{"compound": "O4TiW", "space_group": "Cmmm", "system": "+2% strain applied along the [010] axis", "method": "r²SCAN", "electronic DOS in a window of about ±0.2 eV centered on the Fermi energy [states/eV per atom]": 0.571}
{"compound": "monoclinic AlNbO4", "space_group": "C2/m", "method": "GW (G0W0@PBE)", "calculated energy gap [eV]": 5.71}
{"compound": "BeCSnTe", "space_group": "I212121", "system": "under 1.5 GPa pressure", "method": "PBEsol", "remark": "doubtful", "electronic DOS in a window of about ±0.2 eV centered on the Fermi energy [states/eV per atom]": 0.184}
{"compound": "ordered LiCl0.75Br0.25", "space_group": "Cmmm", "method": "PBE", "remark": "without LO-TO splitting", "highest optical phonon frequency at Γ [1/cm]": 396}
{"compound": "ordered In0.8Al0.2P", "space_group": "R3m", "system": "ε_biax = -3% in the (0001) plane", "method": "PBE", "cell volume per atom [Å³ per atom]": 24.1}
{"compound": "PbSnSbF", "space_group": "Amm2", "method": "rev-vdW-DF2", "ΔHf [eV/atom]": -0.65}
{"compound": "Hf3NbO8", "space_group": "I-42m", "system": "-1% strain applied along the [001] axis", "method": "MACE-MPA-0 (machine-learned potential)", "energy relative to the unstrained structure [meV atom⁻¹]": 1.029, "uniaxial stress σ (positive in tension) [GPa]": -3.023}
{"compound": "Au3Bi2PS6", "space_group": "P-3m1", "method": "MACE-MPA-0 (machine-learned potential)", "cell volume per atom [Å³ per atom]": 20.6}
{"compound": "InAl2As2Sb", "space_group": "Imm2", "system": "-3% uniaxial strain along [001]", "method": "r²SCAN", "direction-averaged hole mass mh (harmonic mean) [m_e]": 0.186, "energy relative to the unstrained structure [meV atom⁻¹]": 4.391, "uniaxial stress σ (positive in tension) [GPa]": -1.688}
{"compound": "Ga3NP2", "space_group": "Cc", "system": "under uniaxial strain of -2.4% in the [010] direction, other dimensions fixed", "method": "PBE", "mean nearest-neighbor separation [Å]": 2.106, "shortest P–neighbor distance in the first coordination shell [Å]": 2.326, "largest P–ligand distance in the first coordination shell [Å]": 2.401}
{"compound": "Al3P2As", "space_group": "Pmm2", "system": "+3.6% shear strain between [001] and [100]", "method": "LDA", "calculated lowest direct band-gap energy E_dir [eV]": 1.242}
{"compound": "Nb3Se2Te6W", "space_group": "P3m1", "method": "LDA", "remark": "doubtful", "electronic DOS in a window of about ±0.4 eV centered on the Fermi energy [states/eV per atom]": 0.660}
{"compound": "Mg10PbTl", "space_group": "C2", "method": "PET-MAD-S 1.6 (machine-learned potential)", "ΔHf [eV/atom]": -0.03}
{"compound": "zabuyelite (lithium carbonate)", "system": "ε_biax = -0.75% in the (100) plane", "method": "PBE+D4", "cell volume per atom [Å³ per atom]": 9.9, "observed": "unstrained Li2CO3 (C2/c): volume = 9.74 Å³/atom (diffraction)"}
{"compound": "Al2GaInOS5", "space_group": "P1", "system": "ε_biax = -1.5% in the (001) plane", "method": "r²SCAN", "direction-averaged hole mass mh (harmonic mean) [m_e]": 1.051}
{"compound": "CCa2Si3", "space_group": "R32", "method": "PBEsol", "electronic DOS in a window of about ±0.4 eV centered on the Fermi energy [states/eV per atom]": 0.303}